rVV10 predicts that rutile-type F2Fe has a unit-cell edge length a of 4.693 Å and a c of 3.366 Å. Experiment gives it a = 4.7, c = 3.31 Å (rutile). DFT (PBE) gives F6GdK3 in #14 a unit-cell edge length a of 6.445 Å, a length of lattice vector b of 6.686 Å, a c of 11.172 Å and an angle between the a and c axes of 124.24 °. Measurements on F6GdK3 (P21/c) find a = 6.376, b = 6.592 Å (single crystal, single-crystal X-ray diffraction, on the paper's own axes). r²SCAN+D4 predicts that Bi2WO6 in Pca21 has a unit-cell edge length a of 5.447 Å, a length of lattice vector b of 16.458 Å and a c of 5.454 Å. Experiment gives it a = 5.434, b = 16.432, c = 5.456 Å (296 K, diffraction, on the paper's own axes). DFT (PBEsol) predicts that fergusonite LaNbO4 in C2/c has a unit-cell edge length a of 7.248 Å, a length of lattice vector b of 11.421 Å, a c of 5.157 Å and an angle between the a and c axes of 130.24 °. When LaNbO4 (C2/c) is measured, a = 5.558, b = 11.529, c = 5.201 Å (monoclinic fergusonite, 300 K, I2/a setting, powder XRD, on the paper's own axes).